Computed values

compound	symmetry	system	measured	functional	average volume per atom [Å3/atom]
Zn3Hg4Se2Te5	#160	+2.4% biaxial strain in the (11-20) plane	-	PET-OMAD-S (machine-learned potential)	30.8
PtHf3Se6Te2	#10	-	-	r2SCAN+D3(BJ)	26.0
L12 SnPt3	#221	+1% biaxial strain in the (001) plane	unstrained SnPt3 (Pm-3m): volume 16.00 Å³/atom (diffraction)	r²SCAN	16.4
GaAlIn2As2Sb2	#6	-	-	PBEsol	28.4
TaPd2	I4/mmm	-	TaPd2 (Immm): volume 15.36 Å³/atom (diffraction)	PET-OMAD-S (machine-learned potential)	15.5
titanium tin oxide (TiSnO4)	#119	+3% biaxial strain in the (001) plane	-	mBEEF	13.0
lead scandium ruthenium oxide (PbSc2RuO6)	#146	-1% biaxial strain in the (0001) plane	-	PBEsol	12.4
copper aluminum iodide (CuAlI4)	#82	-	-	r²SCAN	37.9
Sb6WO12	#148	-	-	AM05	15.9
Sc2FeRuIn2 intermetallic	#38	-	-	PBEsol	17.2
indium aluminum phosphide (InAl3P4)	#115	at 1 GPa	-	SCAN+rVV10	21.3
Ir2PdPtO8	Immm	-	-	PBEsol	10.7